r2SCAN+rVV10 run on orthorhombic CsBaI3 (Pnma) finished: shear modulus = 6 GPa, Young's modulus = 16 GPa
r²SCAN run on monoclinic ZnSnSbP (Cc) finished: shear modulus = 34 GPa, Young's modulus = 86 GPa
r²SCAN run on Zr2BeSi (P21/m) finished: shear modulus = 100 GPa, Young's modulus = 241 GPa
r2SCAN+rVV10 run on Mg2O(SO4) (C2/m) finished: shear modulus = 37 GPa, Young's modulus = 92 GPa
r²SCAN run on Ba5BiIr4O18 (P1) finished: shear modulus = 20 GPa, Young's modulus = 51 GPa
r2SCAN+rVV10 run on orthorhombic NaGe2N3 (Cmc21) finished: shear modulus = 85 GPa, Young's modulus = 215 GPa
r2SCAN+U run on triclinic Li12Fe4NbO3(HPO4)3(PO4)4(OH) (P1) finished: shear modulus = 39 GPa, Young's modulus = 99 GPa
r²SCAN run on tetragonal KCuSn3 (I4mm) finished: shear modulus = 19 GPa, Young's modulus = 50 GPa
r²SCAN run on hexagonal Hf4AlC2N (P63/mmc) finished: shear modulus = 144 GPa, Young's modulus = 345 GPa
r²SCAN run on Zr2NiGa8 (P4/mmm) finished: shear modulus = 44 GPa, Young's modulus = 115 GPa
r2SCAN+rVV10 run on RbPt2Te3 (R-3m) finished: shear modulus = 16 GPa, Young's modulus = 40 GPa
r²SCAN run on monoclinic TiTa5C6 (C2/m) finished: shear modulus = 230 GPa, Young's modulus = 560 GPa; vs expt.: TiTa5C6 (alloy, Fm-3m): Young's modulus = 544 GPa